Computed values

TiMo4Al3 (space group I4/mmm) by PET-OMat-S (machine-learned potential) -> volume 15.5 Å³ per atom
CuAl2-type In2Ag by r²SCAN -> volume 22.4 Å³ per atom [experiment: volume = 22.17 Å³/atom (diffraction)]
NiTiGe (space group Pnma, #62), uniaxial [010] strain of -2% by MACE-MPA-0 (machine-learned potential) -> volume 14.0 Å³ per atom
Ga4Ni3CoGe4 (space group I-42m, #121) by PET-OMat-S (machine-learned potential) -> volume 14.8 Å³ per atom
PbLi2SSe2 (space group Cmc2_1, #36) by optB88-vdW -> volume 26.0 Å³ per atom
Pd4Ni (space group I4/mmm), +2% uniaxial strain along [110] by MACE-MPA-0 (machine-learned potential) -> volume 14.7 Å³ per atom
NiScC2 (space group Amm2, #38) by PET-OMAD-S (machine-learned potential) -> volume 10.4 Å³ per atom
Ag2BeGeSe4 (space group I-4, #82) by SCAN+rVV10 -> volume 22.6 Å³ per atom
NbYO4 (space group C2/m, #12) by GGA-PBEsol -> volume 15.1 Å³ per atom [experiment: NbYO4 (C2/c): volume = 12.36 Å³/atom (diffraction)]
NiAs-type BaO, -1% biaxial strain parallel to (11-20) by MACE-MPA-0 (machine-learned potential) -> volume 21.4 Å³ per atom
AlTlCu2Se4 (space group I-42m, #121) by r²SCAN -> volume 23.6 Å³ per atom
Pb2HfSe4 (space group I4/mmm) by r²SCAN -> volume 29.0 Å³ per atom
CdMgRb2F6 (space group Fm-3m, #225), +2.25% biaxial strain parallel to (001) by SevenNet-l3i5 (machine-learned potential) -> volume 16.4 Å³ per atom
AlGa4P5 (space group Imm2, #44) by r²SCAN+D3(BJ) -> volume 20.1 Å³ per atom
Cd3HgSe4 (space group Cm) by GGA-PBEsol -> volume 28.3 Å³ per atom
Zr2B (space group R-3m) by GGA-PBEsol -> volume 16.5 Å³ per atom
Al3InAs2Sb2 (space group R3m, #160) by PET-OMAD-S (machine-learned potential) -> volume 27.3 Å³ per atom
TiCu2Co2 (space group I4/mmm) by r²SCAN+rVV10 -> volume 12.1 Å³ per atom
powellite (MoCaO4), uniaxial [110] strain of +1.5% by r²SCAN -> volume 13.0 Å³ per atom [experiment: unstrained MoCaO4 (I41/a): volume = 12.99 Å³/atom (298 K, diffraction)]
Sr2BiSbO6 (space group R-3), at 2 GPa by CHGNet 0.3.0 (machine-learned potential) -> volume 15.0 Å³ per atom
CoNi8 (space group I4/mmm) by vdW-DF2 -> volume 11.7 Å³ per atom
IrRuTiMg (space group Imm2, #44) by AM05 -> volume 14.3 Å³ per atom
Ga2CuAgS2Te2 (space group C2, #5) by LDA -> volume 23.2 Å³ per atom
Ag5Fe4 (space group I4/mmm, #139) by GGA-PBEsol -> volume 14.6 Å³ per atom
Ni3Ru3MoNb2W3 (space group P-1, #2) by GGA-PBEsol -> volume 14.0 Å³ per atom
TaNbMo2 (space group C2/m) by optB88-vdW -> volume 16.9 Å³ per atom
NbTaAsP (space group Imm2, #44) by optPBE-vdW -> volume 17.0 Å³ per atom
cubic OsBaO3, pressurized to 12 GPa by r²SCAN -> volume 12.3 Å³ per atom
ZnBaO2 (space group Cmcm, #63) by PBEsol+D3(BJ) -> volume 15.0 Å³ per atom [experiment: ZnBaO2 (P3121): volume = 16.84 Å³/atom (diffraction)]
Al4InP5 (space group R3m, #160) by PET-OMat-S (machine-learned potential) -> volume 21.9 Å³ per atom
Zn2CuAg (space group Pmm2, #25) by GGA-PBEsol -> volume 13.8 Å³ per atom
NaLi2Fe3O6 (space group C2/m) by GGA-PBEsol (remark: doubtful) -> volume 8.9 Å³ per atom